Crystal  Symmetry  Functional  Remark  ΔE_f [eV/atom]  expt.
triclinic AlCsSiO4  P1, #1  DFT-PBEsol  -  -2.80  -
hexagonal Rb6PAs  P-6m2, #187  PET-OMat-S (machine-learned potential)  -  -0.20  -
tetragonal Hf2LaKO6  I-42m, #121  DFT-r2SCAN  -  -3.52  -
rhombohedral HgCdSSe  R3m, #160  PET-OMat-S (machine-learned potential)  -  -0.38  -
monoclinic In4SbAlAs5P  Cm, #8  DFT-PBE  -  -0.15  -
monoclinic IrCo3Si8  C2/m, #12  RPBE  doubtful: it includes the strain energy of another functional's geometry  -0.36  -
rhombohedral Bi3SbS3Te3  R3m, #160  SevenNet-0+D3(BJ) (machine-learned potential)  -  -0.31  -
orthorhombic Mn2HoSrO6  Pmn21, #31  PBE+U  -  -2.76  -
orthorhombic SnCaO2Se  Amm2, #38  DFT-PBE  -  -1.43  -
rhombohedral WTaSi2  R-3m, #166  DFT-PBE  -  0.27  -
trigonal FeCrAs2  P-3m1, #164  DFT-PBE  -  -0.15  -
ZrNbO4  P21  MACE-MPA-0 (machine-learned potential)  -  -3.03  -
monoclinic AlVHf3Si3  Pm, #6  DFT-PBEsol  -  -0.65  -
monoclinic SnGeSi  Pm, #6  DFT-PBE  -  0.09  -
Zn2Sn2P3As  C2  PET-MAD-S 1.6 (machine-learned potential)  -  -0.28  -
orthorhombic NbSe2F  Amm2, #38  SevenNet-0 (machine-learned potential)  -  -1.18  -
monoclinic Nb3Ta2TiN6  Cm, #8  WC  doubtful: it includes the strain energy of another functional's geometry  -1.51  -
cubic InPd3  Pm-3m, #221  PET-OMAD-S (machine-learned potential)  -  -0.45  InPd3 (I4/mmm): formation enthalpy -212.6 kJ/mol (powder, 320 K, liquid-tin solution calorimetry)
orthorhombic Ga2In3N3As2  Imm2, #44  DFT-PBE  -  0.04  -
hexagonal TaSTe  P-6m2, #187  r2SCAN+rVV10  doubtful: it includes the strain energy of another functional's geometry  -0.74  -
monoclinic ReFeO4  C2/m, #12  PBE+U  -  -1.87  -
orthorhombic ZrGe2SiO8  Pmmm, #47  SevenNet-l3i5 (machine-learned potential)  -  -2.16  -
MnFePtNi9  P4mm  DFT-PBE  -  -0.08  -
VWCP  R3m  DFT-PBE  -  -0.33  -